Compound; Symmetry; Case; Theory; Remark; Result; experiment
monoclinic Ga5AlP6 (gallium aluminum phosphide); Cm; +1.5% shear strain between [001] and [010]; DFT (PBEsol); doubtful: the result may have an error that comes from the set-up or the analysis; hole effective mass (harmonic mean over directions) 0.240 mₑ; -
rhombohedral ordered InAs0.4Sb0.6; R3m; -; PET-OMAD-S (machine-learned potential); -; "Voigt–Reuss–Hill shear modulus 20.90 GPa; modulus of elasticity (Hill average) 54.44 GPa; elastic stiffness c11 77.72 GPa; elastic stiffness c12 30.77 GPa; elastic stiffness c13 28.48 GPa; elastic stiffness c33 81.82 GPa"; -
tetragonal yttrium(III) oxide; P-421c; +2.4% biaxial strain in the (110) plane; DFT (PBEsol); -; average electron effective mass 0.51 mₑ; -
CdAg; P-6m2; on the lattice of CdZn; DFT-LDA; -; "density of states within about 0.2 eV of the Fermi energy 0.276 states/eV per atom; ⟨vF⟩ 12.43 10⁵ m/s"; -
tetragonal TaNb4VN6 (tantalum niobium vanadium nitride); P4/mmm; -; TPSS; -; "density of states within about 0.4 eV of the Fermi energy 0.497 states/eV per atom; degree of spin polarisation around EF 8.85 %; largest on-site spin moment 1.153 μB"; -
Cs2SeBr3I3; R3m; -; DFT (PBEsol); -; cell volume per atom 38 Å3/atom; -
cubic Li-In-Mg compound Li2InMg; Fm-3m; at 2 GPa; r2SCAN meta-GGA; doubtful; ⟨vF⟩ 10.79 10⁵ m/s; -
rhombohedral In5NSb4; R3m; -; DFT (PBE); -; E_form 0.1 eV per atom; -
rhombohedral YInAlGaO6; R3; +1% biaxial strain in the (0001) plane, other dimensions held; HSE06@PBE; -; computed minimum direct band gap 4.374 eV; -
cubic Ba2ZrSnO6 (barium zirconium tin oxide); Fm-3m; -; revTPSS; doubtful: it includes the strain energy of another functional's geometry; E_form -2.9 eV per atom; -
tetragonal Mg-Li-Ir-In compound Mg2LiIr3In2; P-4m2; -; r2SCAN+rVV10; -; DOS at the Fermi level 0.238 states/eV per atom; -
hexagonal Mg-Bi compound MgBi; P-6m2; +2% biaxial strain in the (0001) plane; PET-OMAD-S (machine-learned potential); -; "E_strain 2.484 meV/atom; average in-plane stress (tensile positive) 0.718 GPa"; -
trigonal PbIrPAs; P3m1; +2% biaxial strain in the (0001) plane; DFT (PBEsol); -; cell volume per atom 24 Å3/atom; -
rhombohedral VGe2Sb; R3m; -1.6% biaxial strain in the (0001) plane; DFT (PBEsol); -; "density of states within about 0.2 eV of the Fermi energy 0.766 states/eV per atom; ⟨vF⟩ 2.576 10⁵ m/s; E_strain 4.010 meV/atom; average in-plane stress (tensile positive) -1.903 GPa"; -
argutite (germanium oxide); -; +1.6% uniaxial strain along [100]; DFT (PBE); -; cell volume per atom 10 Å3/atom; unstrained GeO2 (P42/mnm): volume 9.20 Å³/atom (diffraction)
Mo2S3Se; P3m1; +1.5% uniaxial strain along [1-100]; rSCAN; -; computed minimum direct band gap 1.334 eV; -
2H-PbI2; P-3m1; -3.6% biaxial strain in the (0001) plane; HSE06@PBE; -; computed bandgap energy 2.8 eV; unstrained PbI2 (P-3m1): band gap 2.32 eV (298 K, direct)
trigonal W3MoS7Se; P3m1; -; HSE06@PBE; -; computed bandgap energy 1.2 eV; -
MoC; P63/mmc; -; vdW-DF; doubtful: the average over energy may be far from the value at the Fermi level itself, and can even change the other way; density of states within about 0.4 eV of the Fermi energy 0.374 states/eV per atom; -
orthorhombic Ba2BiTaO6 (barium bismuth tantalum oxide); Pmm2; -; r2SCAN+rVV10; doubtful: it includes the strain energy of another functional's geometry; E_form -2.7 eV per atom; -
rhombohedral aluminium sulphide; R3; -; DFT (PBEsol); -; static dielectric constant ε0 9; -
trigonal cobalt monoaluminide; P-3m1; -; PW91; -; "density of states within about 0.4 eV of the Fermi energy 0.857 states/eV per atom; largest on-site spin moment 1.079 μB"; -
monoclinic ordered Pt2Ge0.5Si0.5; C2/m; -; MACE-MPA-0 (machine-learned potential); -; "Voigt–Reuss–Hill shear modulus 34.16 GPa; modulus of elasticity (Hill average) 95.58 GPa; isotropic Poisson ratio (VRH) 0.399; isotropic aggregate VP 3.631 km/s; polycrystalline shear wave velocity 1.488 km/s; elastic Debye temperature θD 199.8 K"; -
monoclinic ordered Ge0.25Si0.75O2; C2/m; at 4 GPa; HSE06@PBE; -; computed bandgap energy 6.1 eV; -